Calculated properties

We ran PBEsol on a thin film exposing the (100) face of HfO2 (about 12 Å thick) and found that its ionization energy is 7.70 eV. We ran PBEsol on the (0 1 0) surface of monoclinic Be3Zn3S4Se2 (Cm) (16.8 Å film) and found that its ionization energy is 6.12 eV. We ran PW91 on a sheet of BiSbSe2Te and found that its ionization energy is 5.61 eV. We ran HSE06@PBE on the (1 1 0) surface of sphalerite (ZnS) (9.5 Å film) and found that its ionization energy is 6.84 eV. Experiment gives the (110) surface of ZnS (F-43m) an ionisation energy of 7.5 eV ((110) face, photoemission). We ran r2SCAN on the (10-10) surface of Al5InSb6 (P31m) (6.5 Å film) and found that its ionization energy is 5.28 eV. We ran PBEsol on the (11-20) surface of trigonal ordered In0.5Ga0.5Sb (P3m1) (4.5 Å film) and found that its ionization energy is 5.06 eV. When the (10-10) surface of layered hexagonal AlN (P63/mmc) (14.3 Å film) is calculated with MS2, the ionization energy is 4.66 eV. As measured, AlN (P63mc) has an ionisation energy of 9.5 eV (air-exposed epitaxial film, unchanged after sputter and anneal, synchrotron ARUPS). When the (0 1 0) surface of orthorhombic Au2O3 (Fdd2) (9.6 Å film) is calculated with PBE, the ionization energy is 6.55 eV. We ran PBE on a neutral Mg monovacancy (VMg) in a sheet of Mg2SnBr6 (27-atom cell) and found that its ionization energy is 6.40 eV. When the (11-20) surface of rhombohedral RbO3Cl (R3m) (12.1 Å film) is calculated with PBEsol, the ionization energy is 6.46 eV. We ran r2SCAN+rVV10 on a 2D form of orthorhombic Sb2Se3 (Pnma) (2 layers) and found that its ionization energy is 5.14 eV. Measurements on Sb2Se3 (orthorhombic, Pbnm setting, Pnma) find an ionisation energy of 5.13 eV ((100) face, XPS valence band edge and secondary electron cut-off). When a 2D form of Sb2S3 is calculated with PBE, the ionization energy is 6.06 eV. When a sheet of WMoS2Se2 (Cm) (2 layers) is calculated with PBEsol (remark: doubtful), the ionization energy is 4.68 eV. When the (1 1 0) surface of tetragonal RhTaO4 (I41md) (9.5 Å film) is calculated with revTPSS, the ionization energy is 6.47 eV. We ran PBE+D3(BJ) on a sheet of HfSSe (P63mc) (2 layers) (remark: doubtful) and found that its ionization energy is 6.25 eV. We ran rev-vdW-DF2 on a 2D form of orthorhombic ordered Sn0.5Ge0.5Se (Pmc21) (2 layers) (remark: doubtful) and found that its ionization energy is 4.92 eV. We ran HSE06+D3(BJ) on the (11-20) surface of Al2NP (R3m) (6.9 Å film) and found that its ionization energy is 5.73 eV. We ran WC on the (1 0 0) surface of monoclinic ordered Hf0.5Ti0.5O2 (C2/m) (10.1 Å film) and found that its ionization energy is 5.74 eV. When the (11-20) surface of alpha-NaAlO2 (R-3m) (8.6 Å film) is calculated with PBEsol, the ionization energy is 5.00 eV. We ran PBE+D3(BJ) on a 2D form of 1T-SnSe2 (4 layers) and found that its ionization energy is 5.85 eV. When a 2D form of trigonal ordered GaTe0.5Se0.5 (P3m1) (3 layers) is calculated with PBE+D3(BJ) (remark: doubtful), the ionization energy is 5.18 eV. We ran PBE on the (100) surface of Cu2CdTiS4 (I-42m) (13.6 Å film) and found that its ionization energy is 6.22 eV. We ran LDA on a thin film exposing the (101) face of GeO2 (about 7 Å thick) and found that its ionization energy is 7.82 eV. We ran PBE0@PBE on the (1 1 0) surface of tetragonal HfSnS4 (I41/a) (4.4 Å film) and found that its ionization energy is 6.97 eV. When the (001) surface of alpha-cristobalite SiO2 (P43212) (5.3 Å film) is calculated with HSE06@PBE, the ionization energy is 9.35 eV. In the lab, SiO2 (amorphous) shows an ionisation energy of 9.4 eV. When a 2D form of CdI2-type MgBr2 (4 layers) is calculated with r2SCAN+D3(BJ), the ionization energy is 7.66 eV. We ran HSE06@PBE on the (1 0 0) surface of orthorhombic KAuS (Cmcm) (12.5 Å film) and found that its ionization energy is 5.13 eV. When a 2D form of rhombohedral TlGaSeTe (R3m) (2 layers) is calculated with LDA (remark: doubtful), the ionization energy is 4.21 eV. When the (1 1 0) surface of rutile TiO2 (P42/mnm) (6.5 Å film) is calculated with r2SCAN, the ionization energy is 7.82 eV. In experiments on the (110) surface of TiO2 (P42/mnm), the ionisation energy is 8 eV ((110) face). When the (11-20) surface of ScAlN2 (P-6m2) (3.5 Å film) is calculated with HSE06, the ionization energy is 4.28 eV. We ran HSE06@PBE on the (0 0 1) surface of orthorhombic PbF2 (15.7 Å film) and found that its ionization energy is 7.57 eV. When the (11-20) surface of rhombohedral ordered PbS0.2Se0.4Te0.4 (R3m) (8.8 Å film) is calculated with vdW-DF-C09, the ionization energy is 4.80 eV.